Computed values

(11-20) ordered Sn0.25Si0.25Ge0.5 surface (R3m, #160), d_slab = 4.1 Å, hydrogen termination by PBE+D3(BJ) -> VBM depth below vacuum 4.86 eV
InGaS2, sheet by PBEsol (remark: doubtful) -> VBM depth below vacuum 6.55 eV
(110) fluorite-type BaCl2 surface, 7.7 Å thick by PBEsol+D3(BJ) -> VBM depth below vacuum 5.68 eV
(010) SrSnO2 surface (P21/m, #11), 6.6 Å thick by PBEsol -> VBM depth below vacuum 3.96 eV
ZrSSe (C2/m, #12), 2D sheet, 1 monolayer by LDA -> VBM depth below vacuum 6.13 eV
(11-20) ScInO3 surface (R3c, #161), 8.1 Å thick by PBEsol -> VBM depth below vacuum 6.62 eV
(11-20) InGaNAs surface (P3m1, #156), 5.6 Å thick by PBE+D3(BJ) -> VBM depth below vacuum 5.05 eV
Janus PtSSe (P3m1), sheet, 2 layers by PBE+D3(BJ) (remark: doubtful) -> VBM depth below vacuum 5.67 eV
(001) perovskite CaSnO3 surface, 8.4 Å thick by PBE -> VBM depth below vacuum 6.06 eV; vs lab value: CaSnO3 (Pnma): ionisation energy 8.305 eV (film, 12 nm, in situ UPS)
BiSbSeTe2, 2D sheet by LAK -> VBM depth below vacuum 5.05 eV
(11-20) Ga2AlAs3 surface (P3m1, #156), 4.0 Å thick by PBE+D3(BJ) -> VBM depth below vacuum 5.33 eV
HfPtS4, 2D sheet by r2SCAN -> VBM depth below vacuum 6.26 eV
(100) Ga2AlP3 surface (I-4m2, #119), 3.9 Å thick by HSE06@PBE -> VBM depth below vacuum 6.21 eV
SnSSe (P-3m1, #164), 2D sheet, 4-layer stack by LDA -> VBM depth below vacuum 5.95 eV
Bi2SbAsSeTe5 (Pm, #6), 2D sheet, 2-layer stack by HSE06@PBE (remark: doubtful) -> VBM depth below vacuum 4.98 eV
Sn2GeSe6 (P-31m, #162), 2D sheet, 1 monolayer by r2SCAN+rVV10 -> VBM depth below vacuum 6.19 eV